Simulation summary

With GFN1-xTB (tight binding), we obtain for Ga$_{3}$AlPAs$_{3}$ (R3m) ((11-20)-plane biaxial strain: +2.4%) an average volume per atom of 23.8 Å^3/atom.
Calculations on B$_{2}$PSb (R3m) ((0001)-plane biaxial strain: +3%) with DFT-PBEsol yield an average volume per atom of 15.4 Å^3/atom.
With DFT-PBEsol, we obtain for SrYScTe$_{4}$ (P2/m) an average volume per atom of 34.6 Å^3/atom.
With DFT-HSE06, we obtain for Al$_{2}$NP (R3m) (at p = 5 GPa) an average volume per atom of 14.4 Å^3/atom.
Calculations on AlVO$_{4}$ (aluminum vanadate) (F-43m) with MACE-MPA-0 (machine-learned potential) yield an average volume per atom of 21.9 Å^3/atom.
Calculations on Sc2MoZn (P4/mmm) with DFT-r2SCAN yield an average volume per atom of 18.4 Å^3/atom.
With PET-OMAD-S (machine-learned potential), we obtain for BaFCl (P-6m2) an average volume per atom of 24.1 Å^3/atom. In the lab, BaFCl (P4/nmm) shows a volume of 23.56 Å³/atom (diffraction).
With DFT-PBEsol, we obtain for Sr4SbBiO (I4mm) an average volume per atom of 30.4 Å^3/atom.
Calculations on Ta$_{2}$Ru (P4/mmm) with WC yield an average volume per atom of 16.3 Å^3/atom.
With PET-MAD-S 1.6 (machine-learned potential), we obtain for Sr$_{2}$ZnO$_{2}$I$_{2}$ (C2/m) an average volume per atom of 24.8 Å^3/atom.
Calculations on MoAgGa2 (P4/mmm) with PET-OMAD-S (machine-learned potential) yield an average volume per atom of 15.1 Å^3/atom.
Calculations on W$_{2}$SiGe$_{3}$ (Amm2) with DFT-r2SCAN yield an average volume per atom of 14.6 Å^3/atom.